Computed values

MgLaAlO4 in I4mm, no. 107
functional: DFT-r2SCAN
formation energy: -2.74 eV/atom

aluminum monoxycarbide (Al2CO) in P-6m2, no. 187
functional: MACE-MPA-0 (machine-learned potential)
formation energy: -1.30 eV/atom

tetragonal lead titanium oxide in P4mm, no. 99
functional: DFT-r2SCAN
remark: doubtful: it includes the strain energy of another functional's geometry
formation energy: -2.59 eV/atom
measured: formation enthalpy = -286.5 kcal/mol (distorted CaTiO3 type, 298 K)

Ta2NbP3 in Ima2, no. 46
functional: r²SCAN+rVV10
remark: doubtful: it includes the strain energy of another functional's geometry
formation energy: -0.46 eV/atom

HfSiO4 in P2
functional: SevenNet-0 (machine-learned potential)
formation energy: -3.09 eV/atom
measured: HfSiO4 (I41/amd): formation enthalpy = -2050 kJ/mol, or -3.542 eV/atom (powder, 298 K, drop solution calorimetry)

Ni4PtSi3 in R3, no. 146
functional: RPBE
formation energy: -0.42 eV/atom

Hg2SSe in P3m1, no. 156
functional: DFT-r2SCAN
remark: doubtful
formation energy: -0.21 eV/atom

CaTa2O6 in P42/mnm
functional: DFT-PBEsol
formation energy: -3.04 eV/atom